Calculated properties

NbTi3N4 (space group P4/mmm); PET-MAD-S 1.6 (machine-learned potential); c44 83.50 GPa; Voigt-Reuss-Hill Poisson ratio ν_VRH 0.291; polycrystalline longitudinal sound velocity 8.416 km s⁻¹; transverse sound velocity vt of the polycrystalline aggregate 4.570 km s⁻¹; Debye temperature from elastic wave velocities 707.5 K
CN2Nb2V (space group I4/mmm); PET-MAD-S 1.6 (machine-learned potential); c44 74.41 GPa; Voigt-Reuss-Hill Poisson ratio ν_VRH 0.314; polycrystalline longitudinal sound velocity 7.373 km s⁻¹; transverse sound velocity vt of the polycrystalline aggregate 3.842 km s⁻¹; Debye temperature from elastic wave velocities 585.2 K
NiRhAl2 (space group P4/mmm); PET-OMat-S (machine-learned potential); c44 111.0 GPa; Voigt-Reuss-Hill Poisson ratio ν_VRH 0.313; polycrystalline longitudinal sound velocity 6.223 km s⁻¹; transverse sound velocity vt of the polycrystalline aggregate 3.245 km s⁻¹; Debye temperature from elastic wave velocities 461.9 K
NTaV (space group P3m1); PET-MAD-S 1.6 (machine-learned potential); c44 56.55 GPa; Voigt-Reuss-Hill Poisson ratio ν_VRH 0.337; polycrystalline longitudinal sound velocity 5.612 km s⁻¹; transverse sound velocity vt of the polycrystalline aggregate 2.781 km s⁻¹; Debye temperature from elastic wave velocities 407.4 K
FLuO (space group R-3m); PET-OMAD-S (machine-learned potential); c44 82.00 GPa; Voigt-Reuss-Hill Poisson ratio ν_VRH 0.202; polycrystalline longitudinal sound velocity 5.375 km s⁻¹; transverse sound velocity vt of the polycrystalline aggregate 3.283 km s⁻¹; Debye temperature from elastic wave velocities 462.7 K
wurtzite InN (space group P6_3mc), at 6 GPa; PET-OMAD-S (machine-learned potential); c44 42.23 GPa; Voigt-Reuss-Hill Poisson ratio ν_VRH 0.366; polycrystalline longitudinal sound velocity 5.581 km s⁻¹; transverse sound velocity vt of the polycrystalline aggregate 2.569 km s⁻¹; Debye temperature from elastic wave velocities 350.2 K; vs experiment: InN (P63mc): C44 55 GPa (film, grazing-incidence inelastic x-ray scattering); InN (P63mc) at ambient pressure: Debye temperature 660 K (calorimetric, fit over narrow temperature range, heat capacity Debye fit)
CsCl-type FeTi; LDA; c44 76.09 GPa; Voigt-Reuss-Hill Poisson ratio ν_VRH 0.303; polycrystalline longitudinal sound velocity 7.126 km s⁻¹; transverse sound velocity vt of the polycrystalline aggregate 3.788 km s⁻¹; Debye temperature from elastic wave velocities 550.1 K; vs experiment: C44 74.9 GPa (B2 (CsCl type), ultrasonic resonance and velocity), Debye temperature 529 K (CsCl type, Mossbauer lattice temperature from 78-295 K slope, bare Fe atom mass assumed, 57Fe Mossbauer recoil-free fraction)
NbP (space group I4_1md); GGA-PBEsol; c44 113.8 GPa; Voigt-Reuss-Hill Poisson ratio ν_VRH 0.257; polycrystalline longitudinal sound velocity 7.388 km s⁻¹; transverse sound velocity vt of the polycrystalline aggregate 4.224 km s⁻¹; Debye temperature from elastic wave velocities 559.9 K; vs experiment: C44 109 GPa (tetragonal non-centrosymmetric, single crystal, 77 K, ultrasound pulse-echo)
TlBiSe2 (space group R-3m); PET-OMAD-S (machine-learned potential); c44 28.97 GPa; Voigt-Reuss-Hill Poisson ratio ν_VRH 0.292; polycrystalline longitudinal sound velocity 2.794 km s⁻¹; transverse sound velocity vt of the polycrystalline aggregate 1.514 km s⁻¹; Debye temperature from elastic wave velocities 164.5 K
MoAs (space group I41md); PET-OMAD-S (machine-learned potential); c44 66.48 GPa; Voigt-Reuss-Hill Poisson ratio ν_VRH 0.338; polycrystalline longitudinal sound velocity 5.604 km s⁻¹; transverse sound velocity vt of the polycrystalline aggregate 2.774 km s⁻¹; Debye temperature from elastic wave velocities 368.8 K
MoN3Ta2 (space group P-6); MACE-MPA-0 (machine-learned potential); c44 83.36 GPa; Voigt-Reuss-Hill Poisson ratio ν_VRH 0.391; polycrystalline longitudinal sound velocity 5.506 km s⁻¹; transverse sound velocity vt of the polycrystalline aggregate 2.329 km s⁻¹; Debye temperature from elastic wave velocities 353.0 K
rock-salt CaSe; LDA; c44 28.65 GPa; Voigt-Reuss-Hill Poisson ratio ν_VRH 0.230; polycrystalline longitudinal sound velocity 5.152 km s⁻¹; transverse sound velocity vt of the polycrystalline aggregate 3.050 km s⁻¹; Debye temperature from elastic wave velocities 347.4 K
CuAl3 (space group P4/mmm); PET-OMAD-S (machine-learned potential); c44 34.93 GPa; Voigt-Reuss-Hill Poisson ratio ν_VRH 0.313; polycrystalline longitudinal sound velocity 5.884 km s⁻¹; transverse sound velocity vt of the polycrystalline aggregate 3.069 km s⁻¹; Debye temperature from elastic wave velocities 418.4 K
NRuW (space group P4/nmm); PET-OMAD-S (machine-learned potential); c44 67.53 GPa; Voigt-Reuss-Hill Poisson ratio ν_VRH 0.321; polycrystalline longitudinal sound velocity 5.883 km s⁻¹; transverse sound velocity vt of the polycrystalline aggregate 3.023 km s⁻¹; Debye temperature from elastic wave velocities 448.0 K
ordered HgS0.5Se0.5 (space group P3m1); GGA-PBEsol; c44 12.16 GPa; Voigt-Reuss-Hill Poisson ratio ν_VRH 0.377; polycrystalline longitudinal sound velocity 3.083 km s⁻¹; transverse sound velocity vt of the polycrystalline aggregate 1.368 km s⁻¹; Debye temperature from elastic wave velocities 152.7 K
W (space group Im-3m); GGA-PBE; c44 144.8 GPa; Voigt-Reuss-Hill Poisson ratio ν_VRH 0.289; polycrystalline longitudinal sound velocity 5.162 km s⁻¹; transverse sound velocity vt of the polycrystalline aggregate 2.811 km s⁻¹; Debye temperature from elastic wave velocities 370.4 K; vs experiment: C44 153 GPa (single crystal), Poisson's ratio 0.28 (bcc), longitudinal speed of sound 5320 m/s (293 K), transverse speed of sound 2.883 km/s (297 K, isotropic average from single-crystal elastic constants), Debye temperature 405 K (calorimetric, low-temperature limit)